DFT-LDA run on ordered Cd0.5Hg0.5Te (P3m1) finished: elastic constant C44 = 11.93 GPa, isotropic Poisson ratio (VRH) = 0.357, longitudinal sound velocity vl (polycrystalline) = 3.038 km/s, transverse sound velocity vt of the polycrystalline aggregate = 1.433 km/s, θD from elastic constants = 148.6 K
HSE06 hybrid DFT run on cadmium tin magnesium oxide (CdSnMgO3) (Pmm2) finished: theoretical direct band gap = 1.637 eV
DFT (PBEsol) run on Co-Ti-Ag compound Co2TiAg (Pmm2) finished: E_f = 0.13 eV/atom
DFT (PBE) run on Hf-Pd compound HfPd (Pm-3m) finished: E_f = -0.67 eV/atom; vs measured: HfPd (Cmcm): formation enthalpy -134.8 kJ/mol (high-temperature mixing calorimetry at 1400 K)
r2SCAN meta-GGA run on ScIn2AlN4 (P3m1) (remark: without LO-TO splitting) finished: highest phonon wavenumber at q = 0 (without LO–TO splitting) = 745 cm^-1
SCAN run on Al3P2As (P3m1) finished: theoretical band gap = 1.87 eV
r2SCAN+D3(BJ) run on CdSn3O4 (Pmm2) (remark: doubtful) finished: DOS near EF (about ±0.2 eV) = 0.058 states/eV per atom
GLLB-SC run on w-boron nitride, uniaxial strain ∥ [0001]: -1% finished: theoretical direct band gap = 10.85 eV; vs measured: BN (hexagonal layered, P63/mmc): smallest direct gap 6.36 eV (film, 300 K, photocurrent excitation spectroscopy)
PBE+U run on gadolinium thallium boride (Gd6Tl23B) (Fm-3m) finished: lattice constant a = 15.42 Å
DFT (PBEsol) run on ruthenium antimonide (Ru3Sb) (Pm-3m), lattice fixed to that of Ni3Sb finished: average nearest-neighbor distance = 2.603 Å, ⟨d⟩ from the Ru site to its 12 NNs = 2.603 Å
HSE06 hybrid DFT run on sphalerite zinc telluride, under biaxial strain of +1.2% in the (001) plane finished: theoretical band gap = 1.61 eV; vs measured: unstrained ZnTe (zincblende, F-43m): band gap 2.3 eV
DFT (PBE) run on barium calcium titanium oxide (BaCaTi2O6) (Fm-3m) finished: theoretical band gap = 1.89 eV
vdW-DF-C09 run on NiPt (P-6m2), +2.4% uniaxial strain along [0001] (remark: doubtful) finished: strain energy = 7.655 meV per atom
PBE+D3(BJ) run on Sn3SSe5 (P3m1) finished: E_f = -0.40 eV/atom
DFT (PBE) run on Ru2NiSi6 (P-3m1) finished: cell volume per atom = 14.7 Å³/atom
MACE-MPA-0+D3(BJ) (machine-learned potential) run on alpha-Si3N4 (P31c) finished: E_f = -1.28 eV/atom; vs measured: formation enthalpy -828.7 kJ/mol (powder, 298.15 K, fluorine combustion calorimetry)